| formula | space group | functional | cell volume per atom [Å³ per atom] | lab value |
|---|---|---|---|---|
| perovskite RbMnF3 | Pm-3m | r2SCAN+U | 15 | - |
| fcc aluminium | - | DFT (r2SCAN) | 16 | volume 16.41 Å³/atom (diffraction) |
| infinite-layer SrFeO2 | - | DFT (r2SCAN) | 14 | volume 13.84 Å³/atom (diffraction) |
| C12TeF10 (bis(pentafluorophenyl)tellurium) | P21 | r2SCAN+D4 | 13 | - |